Crystal & Symmetry & Case & Theory & Remark & Result & experiment \\
\hline
Fe$_7$Ni$_3$ & - & (100) slab, about 13 Å thick ({110} on the underlying cubic axes), with Mn for the outermost Fe & HSE06 & - & theoretical energy gap 0.00 eV & - \\
ZrPo & P6$_3$/mmc & (10-10) slab, 13.0 Å film & r2SCAN & - & electron work function 3.64 eV & - \\
Ba$_5$Ag$_3$ & Fmmm & substitutional Cu on the Ag site ($\mathrm{Cu_{Ag}}$) (10-fold site), 1 in 12 & HSE06 & - & DOS within ~0.4 eV of E$_F$ 0.794 states/eV per atom & - \\
Ti$_3$InAl$_2$ & P4/mmm & - & PBEsol & - & softest optical mode frequency at q = 0 (negative if unstable) 97.23 cm-1 & - \\
Cr$_2$Ta$_2$C$_3$ & P-1 & - & r2SCAN & - & lattice constant a 3.019 Å; length of lattice vector b 5.147 Å; lattice parameter c 5.379 Å & - \\
Sn$_2$GeTe$_2$Se$_2$ & C2/m & - & PBEsol & - & formation energy from the elements -0.22 eV per atom & - \\
Ta$_2$Nb$_2$Ru & C2/m & - & r2SCAN+D3(BJ) & - & theoretical energy gap 0.00 eV & - \\
RbKMgH$_4$ & I4mm & - & r2SCAN+rVV10 & - & formation energy from the elements -0.36 eV per atom & - \\
CaSnO$_3$ & Cmcm & (110) slab, 12.0 Å film & HSE06 & - & ionization potential (IP) 6.60 eV & CaSnO3 (Pnma): ionisation energy = 8.305 eV (film, 12 nm, in situ UPS) \\
Cd2SnGeP4 & I-4 & - & PET-MAD-S 1.6 (machine-learned potential) & without LO-TO splitting & highest Γ-point phonon frequency 355 cm-1 & - \\
Rb$_2$MnHgCl$_6$ & R-3 & (11-20) slab, 10.9 Å film & PBEsol & not the ground state & surface energy σ 0.12 J/m^2 & - \\
Fe$_6$BSi$_2$ & P-62m & - & PBEsol & - & crystallographic density D$_x$ 7.133 g/cm^3; mean nearest-neighbour distance 2.234 Å; lattice constant a 6.126 Å; lattice parameter c 2.879 Å; average distance between Si and its 9 nearest neighbours 2.379 Å & - \\
Nb$_6$WPd & I4/mmm & (100) slab, 4.6 Å film & HSE12 & - & DOS within ~0.2 eV of E$_F$ 0.898 states/eV per atom & - \\
K$_2$NaUCl$_6$ & Fm-3m & - & PBEsol & - & net magnetic moment μ 0.30 μB per atom & - \\
TaWS3Te & Cm & sheet, 2 layers & mBEEF & - & DOS within ~0.2 eV of E$_F$ 0.503 states/eV per atom & - \\
HfIn$_2$ & P4/mmm & neutral Hf self-interstitial ($\mathrm{Hf_{i}}$), 24-atom cell, Hf-rich & HSE06 & doubtful: it includes the strain energy of another functional's geometry & formation energy 0.50 eV & - \\